Simulation summary

Compound; Space group; Case; Theory; Remark; Result; experimental value
indium gallium aluminum antimonide (InGa2Al2Sb5); Cm; -; PET-MAD-S 1.6+D3(BJ) (machine-learned potential); -; lowest zone-center optical phonon frequency (negative if imaginary) 41.85 cm⁻¹; -
Ba10InAl10Sn intermetallic; Pmm2; -; DFT (PBE); doubtful: it includes the strain energy of another functional's geometry; formation energy from the elements -0.40 eV atom⁻¹; -
hafnium zirconium oxide (Hf3ZrO8); Pmm2; -; HSE06@PBE; -; computed Eg^dir 6.454 eV; -
B3AlP3As; P3m1; -; DFT (PBEsol); -; "elastic stiffness coefficient c44 72.37 GPa; Hill-averaged Poisson ratio 0.208; empirically estimated Vickers hardness 13.72 GPa; longitudinal wave speed cL in a polycrystal 8.562 km/s; isotropic aggregate VS 5.201 km/s; θD from the mean sound velocity 709.1 K"; -
WTaC2; P4/mmm; -; DFT-LDA; -; computed band-gap energy 0.00 eV; -
Fe6GaSb; P-6m2; spins alternating (0001) planes; DFT (PBE); -; atomic volume 12.9 Å3/atom; -
AlBN2; P-6m2; at p = 4.5 GPa; HSE06 hybrid DFT; -; computed band-gap energy 3.16 eV; -
CsNbO3; Amm2; -; DFT (PBEsol); doubtful: it relaxed to a cell whose proportions differ from the given one's by over 8%; formation energy from the elements -2.45 eV atom⁻¹; -
beryllium tantalum vanadium carbide (Be2TaVC2); P-6m2; -; DFT (PBEsol); -; "a 3.077 angstrom; unit cell dimension c 6.262 angstrom; D_calc 8.862 g cm⁻³; mean distance to the closest neighbouring atom 1.964 angstrom; shortest center-to-vertex distance in the V coordination polyhedron 2.290 angstrom; d_max from V to its first coordination shell 2.358 angstrom"; -
hafnium zirconium oxide (HfZr3O8); P-42m; -; HSE06 hybrid DFT; -; computed band-gap energy 5.83 eV; -
PtCoNi6 intermetallic; P4/mmm; -; PET-OMat-S (machine-learned potential); -; bulk modulus 203 GPa; -
Ta3W4Ag; Pm; -; DFT (PBE); -; atomic volume 17.0 Å3/atom; -
FeSi-type RuSi; P213; -; DFT (PBEsol); -; lowest zone-center optical phonon frequency (negative if imaginary) 163.6 cm⁻¹; -
rock-salt BaO; Fm-3m; at p = 1 GPa; DFT (PBEsol); -; directionally averaged hole effective mass (harmonic mean) 0.949 m₀; -
anatase TiO2; I41/amd; uniaxial strain ∥ [110]: +1%; Buckingham (force field); -; "strain energy per atom 0.563 meV per atom; uniaxial stress σ (positive in tension) 1.600 GPa"; -
indium aluminum gallium selenide (In2AlGaSe6); R3; -; MACE-MPA-0 (machine-learned potential); -; atomic volume 24.2 Å3/atom; -
titanium silicide (TiSi2); I4/mmm; -; PET-MAD-S 1.6 (machine-learned potential); -; atomic volume 14.1 Å3/atom; TiSi2 (Fddd): volume 14.14 Å³/atom (diffraction)
KMnPdF5; Imma; -; PBE+U; -; atomic volume 16.4 Å3/atom; -
GeSb2S4; -; freestanding sheet, +1% in-plane biaxial strain; rev-vdW-DF2; -; "strain energy per atom 1.248 meV per atom; average in-plane stress (tensile positive) 1.113 N/m"; -
lithium lead iodide (LiPbI3); Pm-3m; -; DFT (PBE); -; "lowest zone-center optical phonon frequency (negative if imaginary) -145.1 cm⁻¹; refractive index difference ne − no 0.000"; -
FePt intermetallic; Pm-3m; -; DFT (PBE); not the ground state; "DOS near EF (about ±0.2 eV) 1.362 states/eV per atom; average vF 3.176 10⁵ m/s; spin polarization P close to the Fermi level -80.02 %; largest atomic spin magnetic moment 3.041 Bohr magnetons"; FePt (CuAuI type, P4/mmm): ordered moment 2.8 μB (for Fe, 300 K, ordered, moment parallel to c, neutron diffraction)
YSbTe4; P-6m2; at 4.5 GPa; DFT (PBE); -; ΔV/V -11.26 %; -
tungsten aluminum nitride (W2AlN3); Immm; -; SevenNet-0 (machine-learned potential); -; formation energy from the elements -0.48 eV atom⁻¹; -
rubidium lanthanum titanium oxide (RbLaTiO4); I4mm; -; DFT (PBEsol); -; "a 3.680 angstrom; unit cell dimension c 16.76 angstrom; D_calc 4.920 g cm⁻³; mean distance to the closest neighbouring atom 2.175 angstrom; shortest center-to-vertex distance in the Ti coordination polyhedron 1.732 angstrom; d_max from Ti to its first coordination shell 1.931 angstrom"; -